{"compound": "WZrS₃Se", "space_group": "#6", "method": "TM", "remark": "doubtful: it includes the strain energy of another functional's geometry", "formation enthalpy [eV/atom]": -0.98}
{"compound": "yttrium aluminum chloride YAlCl₆", "space_group": "#5", "method": "PET-OMat-S+D3(BJ) (machine-learned potential)", "formation enthalpy [eV/atom]": -2.20}
{"compound": "Ta3Sn", "space_group": "Pm-3n", "method": "CHGNet 0.3.0 (machine-learned potential)", "V/N [Å3/atom]": 18.9, "observed": "volume 18.36 Å³/atom (diffraction)"}
{"compound": "cadmium zinc oxide CdZn₂O₃", "space_group": "#156", "system": "+0.75% biaxial strain in the (10-10) plane", "method": "MACE-MPA-0 (machine-learned potential)", "strain energy [meV/atom]": 0.773, "mean in-plane stress (negative in compression) [GPa]": 1.198}